Calculated properties

- HI (hydrogen iodide) [Pnma, #62]: PET-OMat-S+D3(BJ) (machine-learned potential) average volume per atom 27.2 A^3/atom; vs measured: HI (C2/c): volume 28.91 Å³/atom (diffraction)
- GeNb2Si2TaTi3 [Cm, #8]: r2SCAN meta-GGA density 7.375 g cm⁻³, average distance from each atom to its closest neighbor 2.588 Å, a-axis length 13.67 Å, b-axis length 7.106 Å, unit-cell edge length c 6.842 Å, β angle of the conventional unit cell 120.0 degrees
- HfMn2Ni9 [I4/mmm, #139], ordered I4/mmm structure with 56% unlike-atom pairs: PET-OMat-S (machine-learned potential) ΔEf -0.23 eV per atom
- Hg2Pb2SeTe3 [Pmm2, #25]: PET-MAD-S 1.6 (machine-learned potential) ΔEf -0.29 eV per atom
- Ba2UMnO6 [Fm-3m]: PET-OMat-S (machine-learned potential) (remark: doubtful: the cell is unstable against strain in DFT) polycrystalline longitudinal elastic wave velocity vl 4.901 km/s, transverse wave speed cT in a polycrystalline solid 2.724 km/s, Debye temperature (elastic) 360.8 K
- γ′-Co3Ti: DFT (PBEsol) average volume per atom 11.2 A^3/atom; vs measured: volume 11.38 Å³/atom (diffraction)
- 3R-CuO2Sc: GW (G₀W₀@r2SCAN) calculated energy gap 3.38 eV; vs measured: optical gap 3.88 eV (3-layer polytype, powder, UV-vis absorption spectra)
- ClI5NbRb [P1, #1]: DFT (PBEsol) average volume per atom 37.8 A^3/atom